Computed values

Crystal & Space group & System & Theory & Remark & Result & measured \\
\hline
ordered In₀.₄Al₀.₆As & C2, No. 5 & -1.5% biaxial strain parallel to (001) & PBEsol & - & average volume per atom 24.4 Å^3/atom & - \\
ordered W₀.₇₅Mo₀.₂₅Se₁.₅Te₀.₅ & P3m1, No. 156 & - & rev-vdW-DF2 & - & electron effective mass m* 0.55 m0 & - \\
SnPbTe₂ & R3̄m, No. 166 & - & PBEsol & - & average volume per atom 32.1 Å^3/atom & - \\
niccolite (nickel arsenide) & - & starting from the P63/mmc structure & PBEsol & - & average volume per atom 13.9 Å^3/atom & volume = 14.07 Å³/atom (diffraction) \\
Cd2SeTe & P3m1 & +3% biaxial strain in the (0001) plane, other dimensions held & PBE0@PBE & - & calculated bandgap 1.46 eV & - \\
GeSiCSn & R3m, No. 160 & - & rev-vdW-DF2 & - & E_form 0.43 eV per atom & - \\
tantalum pentoxide & Cmmm, No. 65 & - & PBE & - & average volume per atom 14.0 Å^3/atom & Ta2O5 (Pmmm): volume = 12.73 Å³/atom (diffraction) \\
zinc metastannate & R3c, No. 161 & +1.5% axial strain along [0001] at fixed cross-section & PBE & - & electron effective mass m* 0.17 m0 & - \\
MoCr₃O₁₂ & R3̄, No. 148 & - & PET-OMAD-S (machine-learned potential) & - & bulk modulus B 53 GPa & - \\
Pt₃CoSi₄ & Pm, No. 6 & +1% biaxial strain parallel to (001) & PET-OMat-S (machine-learned potential) & - & average volume per atom 14.5 Å^3/atom & - \\
CuKO & I4/mmm, No. 139 & - & mBJ & doubtful & hole effective mass (harmonic mean over directions) 1.724 m0 & - \\
AuIr & Pm3̄m, No. 221 & - & BLYP & - & net spin moment 0.00 Bohr magnetons per atom & - \\
TiHf₂SiO₈ & I4̄m2, No. 119 & -1.2% strain applied along the [110] axis & PBEsol & - & average volume per atom 11.3 Å^3/atom & - \\
Pd₂MnSb & P4/mmm, No. 123 & ordered P4/mmm structure with 33% unlike-atom pairs & PBE & - & net spin moment 0.98 Bohr magnetons per atom & Pd2MnSb (phase not stated): saturation moment per atom = 1.1 μB \\
2H-silicon carbide & - & initialized in the wurtzite phase & GFN1-xTB (tight binding) & - & VRH shear modulus G 132.9 GPa; polycrystalline Young's modulus (Hill) 327.2 GPa; second-order elastic constant C11 396.6 GPa; second-order elastic constant C12 121.8 GPa; second-order elastic constant C13 80.01 GPa & SiC (phase not stated): shear modulus = 169 GPa (296 K, listed among synthetic fibers), Young's modulus = 420 GPa (fibre) \\
AlGa₂In₃P₆ & Cm, No. 8 & +2.25% biaxial strain parallel to (001) & HSE06@PBE & - & calculated smallest valence-to-conduction band gap at the same k-point 1.698 eV & - \\
ordered AlP₀.₇₅As₀.₂₅ & P4̄m2, No. 115 & +2.25% biaxial strain parallel to (001) & LDA+SOC & - & electron effective mass m* 0.35 m0 & - \\
Li₄Nb₃Ti & Im3̄m, No. 229 & (111)-plane biaxial strain: -3%, cell clamped out of plane & LDA & - & near-Fermi-level density of states (DOS, window half-width ≈ 0.2 eV) 0.515 states/eV per atom; strain energy Es 19.93 meV atom⁻¹; average in-plane stress (tensile positive) -7.489 GPa & - \\
VTiO₄ & Pc, No. 7 & -3% biaxial strain parallel to (010) & PW91 & doubtful: the average over energy may be far from the value at the Fermi level itself, and can even change the other way & spin polarization near EF 88.02 % & - \\
silicon nitride & Fd3̄m, No. 227 & same cell size and shape as Ge₃N₄ & GLLB-SC & - & electron effective mass m* 0.26 m0 & Si3N4 (amorphous): electron mass = 0.5 m_e (film, approximate value) \\
ordered Si₀.₅Ge₀.₅ & Imm2, No. 44 & - & r2SCAN+rVV10 & - & VRH shear modulus G 63.12 GPa; polycrystalline Young's modulus (Hill) 152.3 GPa; Poisson's ratio (Hill) 0.207; calculated Vickers hardness (empirical relation) 9.531 GPa; longitudinal sound velocity vl (polycrystalline) 6.577 km s⁻¹ & - \\
Ti₂FeMnO₆ & R3, No. 146 & at 4.5 GPa & HSE06 & - & highest spin moment of any atom 3.904 Bohr magnetons & - \\
Ni₃IrSi₄ & R3, No. 146 & - & optB88-vdW & doubtful: it includes the strain energy of another functional's geometry & E_form -0.34 eV per atom & - \\
zinc-blende GeC & F-43m & +1.2% uniaxial strain along [111] & PBE & - & static dielectric constant 11.3 & - \\
Fe₂CrP & I4̄, No. 82 & - & PBE & - & highest spin moment of any atom 1.940 Bohr magnetons & - \\
3R-copper indium oxide & - & - & PBE & - & calculated smallest valence-to-conduction band gap at the same k-point 0.665 eV & - \\
Au₈HfSrSb₄ & C2/m, No. 12 & - & PBE & - & E_form -0.18 eV per atom & - \\
ZrTiSe4 & P2/m & -1% biaxial strain in the (100) plane & LDA & - & near-Fermi-level density of states (DOS, window half-width ≈ 0.2 eV) 0.235 states/eV per atom; strain energy Es 2.020 meV atom⁻¹; average in-plane stress (tensile positive) -1.478 GPa & - \\
RhCuAl2 & P4mm & +1% biaxial strain in the (001) plane & BLYP & - & average volume per atom 15.0 Å^3/atom & - \\
NiFeB₂ & Amm2, No. 38 & - & SevenNet-0 (machine-learned potential) & - & average volume per atom 8.0 Å^3/atom & - \\
Mg₃B₂S₆ & Pnnm, No. 58 & - & PBE & - & electron effective mass m* 0.71 m0 & - \\
MnCd₄Se₅ & R3m, No. 160 & at 1 GPa & revPBE & - & average volume per atom 29.4 Å^3/atom & - \\